Computed values

Formula	Space group	Case	Theory	Remark	Result	lab value
orthorhombic Cr3C2	-	-	revPBE	-	lattice parameter along the a axis 5.503 Å; b 2.799 Å; c 11.511 Å	a = 5.53 Å (oP20, on the paper's own axes)
orthorhombic perovskite FeTbO3	-	-	B3LYP	4f levels left out	calculated min. direct gap 3.53 eV	-
rhombohedral Bi2Te3	R-3m, rhombohedral	-	LAK	without LO-TO splitting	maximum zone-center phonon frequency (no LO-TO splitting) 136 cm-1	highest zone-centre phonon 134 cm⁻¹ (single crystal, 298 K, A1g Raman mode, bulk, Raman spectroscopy)
cubic Au	Fm-3m, cubic	-	r²SCAN+rVV10	-	lattice parameter along the a axis 4.100 Å	a = 4.08 Å (fcc)
monoclinic CeTl2P2S7	P21/c, monoclinic	structure relaxed with r2SCAN+rVV10	r²SCAN+rVV10 with independent particles and HSE06's gap, where absorption reaches 1 per μm	-	calculated Eg,opt 3.74 eV	-
AlMnCu2 Heusler alloy	-	-	PBE	-	volume 13.1 Å³/atom	volume 13.17 Å³/atom (diffraction)
MnSO4	Cmcm	-	HSE06	-	site-resolved spin magnetic moment of Mn 4.24 μB	ordered moment 4.8 μB (orthorhombic, for Mn, 4.2 K)
defect chalcopyrite In2HgTe4	I-4, tetragonal	structure relaxed with r2SCAN+rVV10	DD-RSH-CAM with spin-orbit coupling	-	calculated min. direct gap 1.19 eV	band gap 0.86 eV
tetragonal Fe2SrAs2	I4/mmm, tetragonal	-	B3LYP	in its own antiferromagnetic order	magnetic moment per atom 0.00 μB per atom	-
orthorhombic LaFeO3	Pnma	-	PBE	-	lattice parameter along the a axis 5.655 Å; b 7.886 Å; c 5.556 Å	a = 5.563, b = 7.842, c = 5.546 Å (50 K, diffraction, on the paper's own axes)
orthorhombic CoLuC2	Amm2, orthorhombic	-	PBE	-	site-resolved spin magnetic moment of Co 0.00 μB	-
B-type Sm2O3	-	-	PBEsol	4f levels left out	calculated E_gap 3.74 eV	Sm2O3 (B-form, C2/m): optical gap 5.04 eV (film, 298 K, UV absorption edge)
ZnAl2O4 spinel	Fd-3m	-	vdW-DF-cx	-	bulk modulus B 200 GPa	bulk modulus 208.5 GPa (gahnite, adiabatic, Brillouin scattering)
tetragonal ErPO4	I41/amd, tetragonal	-	revPBE+D3	the highest of several in any direction	LO(Γ) frequency 1158 cm-1	-
monoclinic V2Ba2Te2O11	P21/m, monoclinic	based on the r2SCAN crystal structure	TASK	-	calculated min. direct gap 3.94 eV	-
Yb2Ti2O7	Fd-3m	-	RPBE	-	site-resolved spin magnetic moment of Yb 0.76 μB	ordered moment 0.87 μB (for Yb, neutron powder diffraction)
rhombohedral B4C	R-3m, rhombohedral	-	LDA	-	orientation-averaged shear modulus G 178 GPa; isotropic Young's modulus 428 GPa; isotropic Poisson's ratio 0.206; C11 522 GPa; C12 132 GPa; C13 83.3 GPa	shear modulus 190 GPa (300 K), Young's modulus 450 GPa (rhombohedral, 293 K), Poisson's ratio 0.18
antifluorite K2Se	-	-	vdW-DF3-opt2	-	calculated E_gap 1.98 eV	-
orthorhombic In2Te3	Imm2, orthorhombic	-	r²SCANh	-	calculated E_gap 1.06 eV	In2Te3 (sphalerite, high-temperature, F-43m): band gap 1.0 eV (298 K, approximate)
monoclinic PbAg7P3S12	P21/c, monoclinic	-	r²SCAN+D3	-	calculated E_gap 1.98 eV	PbAg7P3S12 (monoclinic): band gap 2.09 eV
β-Ga2Se3	-	based on the r2SCAN crystal structure	an optimally tuned hybrid with spin-orbit coupling	-	calculated E_gap 2.49 eV	band gap 1.96 eV (β, 300 K, indirect, electroabsorption)
Re2P	Pnma	-	PBE0	-	bulk modulus B 342 GPa	bulk modulus 304 GPa (powder)
coulsonite (V2FeO4)	-	-	PBE0	-	bulk modulus B 183 GPa	-
rhombohedral CdCl2	R-3m, rhombohedral	-	HSE06+D3	the highest of several in any direction	LO(Γ) frequency 239 cm-1	-